DFT results

We ran DFT (PBE) on Heusler Ni2MnSn (Fm-3m) and found that its average DOS within approximately ±0.2 eV of the Fermi level is 0.615 states/eV per atom, its average vF is 4.588 10⁵ m/s, its spin polarization P close to the Fermi level is -25.45 % and its largest local spin magnetic moment μ_spin is 3.648 μ_B.
When the (010) surface of ZrTiNbN3 (Imm2) (4.4 Å film) is calculated with DFT (PBEsol), the average DOS within approximately ±0.2 eV of the Fermi level is 0.510 states/eV per atom.
When the (10-10) surface plane of NiAs-type SnCu (t_film = 7.1 Å) is calculated with DFT-LDA, the average DOS within approximately ±0.2 eV of the Fermi level is 0.502 states/eV per atom.
We ran DFT (PBEsol) on the (10-11) surface plane of Ag4Al (R-3m) (t_film = 7.5 Å) and found that its average DOS within approximately ±0.2 eV of the Fermi level is 0.236 states/eV per atom.
When FeAl (Pm-3m) is measured, the ordered moment is 0 μB (for Fe). We ran DFT (PBEsol) on FeAl (Pm-3m) and found that its average DOS within approximately ±0.2 eV of the Fermi level is 1.062 states/eV per atom, its average vF is 3.233 10⁵ m/s, its spin polarization P close to the Fermi level is -73.09 % and its largest local spin magnetic moment μ_spin is 0.704 μ_B.
We ran revPBE on the (100) surface of MoCo2B4 (Immm) (7.6 Å film) and found that its average DOS within approximately ±0.2 eV of the Fermi level is 0.521 states/eV per atom.
When a freestanding sheet of ReSTe (R3m) (1-layer) is calculated with DFT-LDA, the average DOS within approximately ±0.2 eV of the Fermi level is 0.747 states/eV per atom.
When Zr4AgCu (C2/m) is calculated with DFT (PBEsol), the average DOS within approximately ±0.2 eV of the Fermi level is 0.669 states/eV per atom.
We ran DFT (PBE) on fluorite-type lanthanum dihydride (Fm-3m) and found that its average DOS within approximately ±0.2 eV of the Fermi level is 0.319 states/eV per atom and its average vF is 5.065 10⁵ m/s.
We ran DFT (PBEsol) on GeSi3C3Sn (R3m) and found that its average DOS within approximately ±0.2 eV of the Fermi level is 0.134 states/eV per atom.
When the (100) surface plane of epsilon-dititanium nitride (P42/mnm) (t_film = 5.0 Å) is calculated with r2SCAN meta-GGA, the average DOS within approximately ±0.2 eV of the Fermi level is 1.414 states/eV per atom.
We ran DFT (PBEsol) on the (110) surface plane of AlSb (aluminium antimonide) (Cmcm) (t_film = 12.5 Å) and found that its average DOS within approximately ±0.2 eV of the Fermi level is 0.442 states/eV per atom.
We ran r2SCAN meta-GGA on a freestanding sheet of black arsenic (5 monolayers) and found that its average DOS within approximately ±0.2 eV of the Fermi level is 0.054 states/eV per atom.
When CoPtSi2 (Pmc21) is calculated with DFT (PBEsol), the average DOS within approximately ±0.2 eV of the Fermi level is 0.231 states/eV per atom.
When the (010) surface of FeCoNi (Imm2) (7.0 Å film) is calculated with DFT (PBE), the average DOS within approximately ±0.2 eV of the Fermi level is 1.176 states/eV per atom, the spin polarization P close to the Fermi level is -71.13 % and the largest local spin magnetic moment μ_spin is 2.832 μ_B.
When the (10-10) surface plane of RbC8 (rubidium graphite) (P6/mmm) (t_film = 12.9 Å) is calculated with DFT-LDA, the average DOS within approximately ±0.2 eV of the Fermi level is 0.513 states/eV per atom.
We ran r2SCAN+rVV10 on the (110) surface of CoNiGeSi (Pmm2) (6.7 Å film) (remark: doubtful: the cell's symmetry or starting geometry may have kept it from a lower structure) and found that its average DOS within approximately ±0.2 eV of the Fermi level is 0.663 states/eV per atom.
We ran PW91 on the (010) surface of HfTiSi4 (Amm2) (7.2 Å film) and found that its average DOS within approximately ±0.2 eV of the Fermi level is 0.703 states/eV per atom.
When a sheet of CrNbS4 (Cm) (2 layers) is calculated with DFT (PBE), the average DOS within approximately ±0.2 eV of the Fermi level is 0.375 states/eV per atom, the spin polarization P close to the Fermi level is -67.74 % and the largest local spin magnetic moment μ_spin is 0.914 μ_B.
When the (0001) surface plane of Mn3Ir (P63/mmc) (t_film = 5.9 Å) is calculated with DFT (PBE) (remark: doubtful), the average DOS within approximately ±0.2 eV of the Fermi level is 1.630 states/eV per atom.
We ran DFT (PBEsol) on ZrVC2 (R-3m) and found that its average DOS within approximately ±0.2 eV of the Fermi level is 0.435 states/eV per atom and its average vF is 4.066 10⁵ m/s.
When a film with its surfaces parallel to the (010) planes of TiSi (titanium monosilicide) (approx. thickness 10 Å, Hf instead of the outermost Ti) is calculated with DFT (PBE), the average DOS within approximately ±0.2 eV of the Fermi level is 0.568 states/eV per atom.
When the (10-10) surface plane of ordered Hf0.5Ti0.5N (P-3m1) (t_film = 5.3 Å) is calculated with RPBE, the average DOS within approximately ±0.2 eV of the Fermi level is 0.295 states/eV per atom.
When the (010) surface plane of CoFe (Cmmm) (t_film = 4.0 Å) is calculated with DFT (PBE), the average DOS within approximately ±0.2 eV of the Fermi level is 0.858 states/eV per atom, the spin polarization P close to the Fermi level is -66.54 % and the largest local spin magnetic moment μ_spin is 2.827 μ_B.
When Al (aluminium) is calculated with DFT-LDA, the average DOS within approximately ±0.2 eV of the Fermi level is 0.380 states/eV per atom and the average vF is 14.96 10⁵ m/s.
When the (010) surface plane of Ta2W3 (Fmmm) (t_film = 9.1 Å) is calculated with DFT (PBEsol), the average DOS within approximately ±0.2 eV of the Fermi level is 0.707 states/eV per atom.
When the (0001) surface plane of Ru (elemental ruthenium) (t_film = 17.2 Å) is calculated with PBEsol+SOC, the average DOS within approximately ±0.2 eV of the Fermi level is 1.020 states/eV per atom.
We ran r2SCAN meta-GGA on ScNbB2 (Pmn21) and found that its average DOS within approximately ±0.2 eV of the Fermi level is 0.547 states/eV per atom.
When the (100) surface of orthorhombic PtSi (Pnma) (11.2 Å film) is calculated with PW91, the average DOS within approximately ±0.2 eV of the Fermi level is 0.279 states/eV per atom.
When La3Y (P63/mmc) is calculated with DFT (PBE), the average DOS within approximately ±0.2 eV of the Fermi level is 1.838 states/eV per atom.
We ran RPBE on YNi2B2C (yttrium nickel borocarbide) (I4/mmm) and found that its average DOS within approximately ±0.2 eV of the Fermi level is 0.475 states/eV per atom.
When the (110) surface of Fe3C2 (I4/mmm) (4.0 Å film) is calculated with DFT (PBE), the average DOS within approximately ±0.2 eV of the Fermi level is 0.677 states/eV per atom, the spin polarization P close to the Fermi level is -57.79 % and the largest local spin magnetic moment μ_spin is 2.021 μ_B.